| compound | space group | system | method | remark | result | observed |
|---|---|---|---|---|---|---|
| Au1 Mn1 Pt1 Rh1 | Pmmm, orthorhombic | - | OFR2 | doubtful: it includes the strain energy of another functional's geometry | formation energy -0.17 eV per atom | - |
| K1 Po2 Sc1 | P63/mmc, hexagonal | - | vdW-DF-C09 | - | lowest optical phonon at the zone centre (negative if imaginary) 18.37 cm⁻¹ | - |
| D03 Fe3Ga | Fm-3m, cubic | at 2 gigapascals | r²SCAN | - | lattice constant a 5.771 Å; density 8.197 g/cm³; mean distance to the nearest neighbour 2.499 Å; shortest distance from Ga to its first shell of neighbours 2.499 Å; longest distance from Ga to its first shell of neighbours 2.499 Å; change in volume -1.167 % | Fe3Ga (Fm-3m) at ambient pressure: a = 5.812 Å |
| XA-type Fe2CoSi | - | +1.5% (001) biaxial strain | PBEsol | without LO-TO splitting | highest zone-center phonon frequency 338 cm⁻¹ | - |
| Ca2SnSe2S2 | Pbam | - | r²SCAN | - | volume 24.5 Å³ per atom | - |
| ZnAlPSe | R3m | - | BEEF-vdW | - | formation energy -0.67 eV per atom | - |
| La1 N1 Rh1 Si1 | P4/nmm, tetragonal | - | HISS | - | density of states within about 0.2 eV of the Fermi level 0.227 states/eV per atom | - |
| Ga1 Li2 Te4 Tl1 | I-4, tetragonal | +2% uniaxial strain parallel to [001] | r²SCAN | - | lattice constant a 6.389 Å; lattice constant c 12.69 Å; density 5.120 g/cm³; mean distance to the nearest neighbour 2.698 Å; shortest distance from Te to its first shell of neighbours 2.634 Å; longest distance from Te to its first shell of neighbours 2.883 Å | - |